rhombohedral WCrF6 (R-3, no. 148) by r2SCAN meta-GGA (remark: doubtful) → cell volume per atom 12.8 Å3/atom
rhombohedral PbNiF6 (R-3, no. 148) by optB88-vdW → maximum local spin moment 1.626 μB
hexagonal Zr8Sc (P6/mmm, no. 191) by DFT (PBEsol) → lowest zone-center optical phonon frequency (negative if imaginary) 87.62 cm^-1
orthorhombic In5FeZr6 (Immm, no. 71) by PET-OMat-S (machine-learned potential) → isotropic shear modulus μ (Hill approximation) 33.98 GPa, VRH Young's modulus 90.30 GPa, Poisson's ratio (Voigt–Reuss–Hill average) 0.329, speed of sound (longitudinal, polycrystalline) 4.174 km s⁻¹, transverse acoustic velocity vT in polycrystalline form 2.109 km s⁻¹, Debye temperature ΘD from the average sound velocity 253.8 K
4H-SnS2, P = 2 GPa by HSE06+D3(BJ) → photon energy at which the absorption coefficient reaches 10 μm⁻¹ 3.179 eV, reflectivity at 589 nm 22.77 %, refractive index n (λ = 589 nm) 2.825, extinction coefficient k at 589 nm 0.000, refractive index n (λ = 193 nm) 3.009, extinction coefficient k at 193 nm 1.843; vs measured: SnS2 (P-3m1) at ambient pressure: refractive index = 2.16 (at 589 nm, least principal value)
trigonal Cr3Ta2C2N3 (P3m1, no. 156) by MACE-MPA-0 (machine-learned potential) → elastic constant C44 78.22 GPa, Poisson's ratio (Voigt–Reuss–Hill average) 0.312, speed of sound (longitudinal, polycrystalline) 6.231 km s⁻¹, transverse acoustic velocity vT in polycrystalline form 3.257 km s⁻¹, Debye temperature ΘD from the average sound velocity 511.3 K
trigonal Ga2Zn2MgSr (P-3m1, no. 164), cell parameters taken from SrMgAg2Ga2 by HSE06 hybrid DFT → calculated bandgap energy 0.00 eV
triclinic C4H8N10O8 (P-1, no. 2) by ωB97X → calculated lowest direct bandgap 8.677 eV
monoclinic CuAgSe6 (C2/m, no. 12), -2% (100) biaxial strain by vdW-DF2 → mean density of states in a window of roughly ±0.2 eV centred on EF 0.368 states/eV per atom
hexagonal Co12Mo2WTa (P-6m2, no. 187), biaxially strained by +2% in the (0001) plane, cell otherwise fixed by r2SCAN meta-GGA → calculated bandgap energy 0.00 eV
tetragonal Ba4SbTe2Br (I4/mmm, no. 139) by PET-OMAD-S+D3(BJ) (machine-learned potential) → K0 32 GPa
orthorhombic NbTi3Si2 (Cmme, no. 67) by OFR2 (remark: doubtful: it includes the strain energy of another functional's geometry) → relative energy E_rel (reference: Fmm2 ordering) 8.053 meV atom⁻¹
monoclinic NbZr2CrN4 (C2/m, no. 12) by DFT (PBEsol) → net magnetization 0.25 μB/atom
monoclinic Ni2Pt3Mn2 (Cm, no. 8) by r2SCAN meta-GGA → net magnetization 1.49 μB/atom
HfRh (P4/mmm) by DFT (PBEsol) → cell volume per atom 17.0 Å3/atom; vs measured: HfRh (Pm-3m): volume = 16.80 Å³/atom (diffraction)
rhombohedral CdUO4 by PET-OMat-S (machine-learned potential) → cell volume per atom 13.0 Å3/atom; vs measured: CdUO4 (Cmmm): volume = 14.09 Å³/atom (diffraction)